Computed values

Crystal	Symmetry	Case	Method	Remark	Average volume per atom [Å³ per atom]	measured
C3H3BrO2	Cmc21	at 1 GPa	MACE-MPA-0+D3(BJ) (machine-learned potential)	-	13	C3H3BrO2 (Cmc21) at ambient pressure: volume 12.01 Å³/atom (100 K, diffraction)
Mo4Co3Ni3	P3m1	-	DFT-PBEsol	-	13	-
orthorhombic Si3NbO8	Cmmm, orthorhombic	-	DFT-PBEsol	-	9	-
rhombohedral BaAgF6	R-3m, rhombohedral	-	DFT-PBEsol	-	14	-
trigonal Cr2NbTe6	P-31m, trigonal	-	DFT-PBEsol	not the ground state	25	-
orthorhombic Ba2SrY3Ag3Sn3	Imm2, orthorhombic	+2% (100) biaxial strain	DFT-PBEsol	-	29	-
triclinic Sr2LaRuO6	P-1, triclinic	-	SevenNet-0 (machine-learned potential)	doubtful	15	-
trigonal AgNiRhCl6	P-31m, trigonal	-	r²SCAN+rVV10	-	21	-